C5H10Cl2O2 (Cc): calculated and measured properties

Volume. Experiment gives 10.11 Å³/atom (140 K, diffraction). Calculations give 9.52 Å³/atom with r2SCAN+rVV10.